Crystal	Space group	Case	Theory	Remark	Result	observed
rhombohedral Cu2Cr3TaS8	R-3m, #166	spins up-up-down	HSE06	-	largest local spin magnetic moment μ_spin 2.724 μ_B; magnetic energy difference ΔE vs. the FM-start calculation 25.50 meV per Cr atom	-
rhombohedral NiAlF6	R-3, #148	-	HSE06	doubtful: the run may have ended in a false, metastable or unconverged electronic or spin state	largest local spin magnetic moment μ_spin 0.928 μ_B	-
FrKMnF5	Pmmm	+3.6% shear strain between [001] and [100]	PBEsol	-	largest local spin magnetic moment μ_spin 3.279 μ_B; E_strain 1.089 meV atom⁻¹; shearing stress (τ) 0.495 GPa	-
hexagonal Y3Ni2MnAl3	P-62m, #189	spins parallel	r2SCAN	-	largest local spin magnetic moment μ_spin 3.259 μ_B	-
MoTlOCl4	C2	+2% uniaxial strain along [001]	r2SCAN+rVV10	-	largest local spin magnetic moment μ_spin 0.838 μ_B; E_strain 0.810 meV atom⁻¹; axial stress under uniaxial loading (tensile positive) 0.603 GPa	-
tetragonal Fe2TeS6	P4_2/mnm, #136	-	HSEsol	-	largest local spin magnetic moment μ_spin 3.020 μ_B	-
rhombohedral KNdSe2	R-3m, #166	-	PBEsol	not the ground state	largest local spin magnetic moment μ_spin 3.070 μ_B	-
rhombohedral LiOsCl6	R-3, #148	-	LC-ωPBE	-	largest local spin magnetic moment μ_spin 2.380 μ_B	-
HfMo2CrN4	P3m1	-	HSE06	-	largest local spin magnetic moment μ_spin 2.704 μ_B	-
elpasolite Cs2KCoF6	-	-	MN15-L	-	largest local spin magnetic moment μ_spin 0.001 μ_B	-
monoclinic H4MnO2Cl2	C2/m, #12	+1.5% uniaxial strain along [001]	LDA+U	not the ground state	largest local spin magnetic moment μ_spin 4.515 μ_B	-
rhombohedral Hf2VS6	R-3, #148	+3% biaxial strain in the (0001) plane	HSE06+D3(BJ)	doubtful: the run may have ended in a false, metastable or unconverged electronic or spin state	largest local spin magnetic moment μ_spin 1.587 μ_B	-
monoclinic RbMnPO4	P2_1, #4	-	PBE+U	-	largest local spin magnetic moment μ_spin 4.610 μ_B	ordered moment = 4.21 μB (for Mn, 2 K, neutron powder diffraction)
trigonal RbCrTeO6	P312, #149	at 15 GPa	vdW-DF2	-	largest local spin magnetic moment μ_spin 0.962 μ_B; magnetocrystalline anisotropy energy (positive for an easy axis) -0.007 meV atom⁻¹; MAE per unit volume (positive for easy-axis anisotropy) -0.087 MJ/m³; orbital moment m_orb of the most strongly magnetic element -0.003 μ_B	-
Mn2O3	R-3	-3% biaxial strain in the (0001) plane, other dimensions held	HSE06	-	largest local spin magnetic moment μ_spin 4.665 μ_B	unstrained Mn2O3 (Pbca): ordered moment = 4.2 μB (for Mn, 2 K, neutron powder diffraction)
monoclinic Ca2MnBiO6	C2/m, #12	-	HSE06	-	largest local spin magnetic moment μ_spin 3.167 μ_B	-
orthorhombic Sc3FeO6	Cmc2_1, #36	spins ferromagnetic	r2SCAN	-	largest local spin magnetic moment μ_spin 3.935 μ_B	-
tetragonal Zn4MnSe4Te	I-4, #82	on the lattice of Cd4MnSe4Te	PBEsol+U	-	largest local spin magnetic moment μ_spin 4.615 μ_B	-
tetragonal MnPd5Bi	P4/mmm, #123	spins parallel	r2SCAN	-	largest local spin magnetic moment μ_spin 4.198 μ_B	-
triclinic ReTe2Cl12	P-1, #2	-	PBEsol+SOC	-	largest local spin magnetic moment μ_spin 2.066 μ_B; maximum absolute m_orb over all atomic sites 0.077 μ_B	-
tetragonal MnBiO4	I4_1/amd, #141	spins up-up-down-down	r2SCAN0	-	largest local spin magnetic moment μ_spin 1.979 μ_B; energy difference ΔE with respect to the FM-initialised solution -0.213 meV per Mn atom	-
tetragonal PuSi3	P4/mmm, #123	-	HSE06	doubtful: the result may have an error that comes from the set-up or the analysis	largest local spin magnetic moment μ_spin 4.559 μ_B	-
MgAgAs-type ErNiSb	-	-1% biaxial strain in the (110) plane	HSE06	-	largest local spin magnetic moment μ_spin 3.015 μ_B; E_strain 2.714 meV atom⁻¹; average in-plane stress (tensile positive) -2.147 GPa	-
BaFeSbO6	P312	spins alternating (10-10) planes	HSE06	-	largest local spin magnetic moment μ_spin 2.861 μ_B	-
monoclinic Na6CrFeSi2C2O14	Pm, #6	+0.75% shear strain between [010] and [100]	PBEsol	not the ground state	largest local spin magnetic moment μ_spin 3.848 μ_B; E_strain 0.064 meV atom⁻¹; shearing stress (τ) 0.238 GPa	-
trigonal Rb2LiCrI6	P-3m1, #164	-2.25% biaxial strain in the (0001) plane, other dimensions held	AM05	-	largest local spin magnetic moment μ_spin 2.976 μ_B	-
cubic BaSrScFeO6	F-43m, #216	-	BLYP	not the ground state	largest local spin magnetic moment μ_spin 2.159 μ_B	-
rhombohedral Ag3Mn3VS8	R-3m, #166	+0.75% biaxial strain in the (0001) plane	HSE06	-	largest local spin magnetic moment μ_spin 3.973 μ_B	-
EuHCl	P4/nmm	+1% uniaxial strain along [110], other dimensions held	MVS	-	largest local spin magnetic moment μ_spin 6.627 μ_B	-
hexagonal NpF3	P6_3/m, #176	-	WC	-	largest local spin magnetic moment μ_spin 3.762 μ_B	-
rhombohedral BiNi2GaO6	R3, #146	-1.2% biaxial strain in the (11-20) plane	r2SCAN	-	largest local spin magnetic moment μ_spin 1.528 μ_B; E_strain 2.467 meV atom⁻¹; average in-plane stress (tensile positive) -3.147 GPa	-
monoclinic MnTaSe3	P2_1/m, #11	-	HISS	-	largest local spin magnetic moment μ_spin 4.264 μ_B	-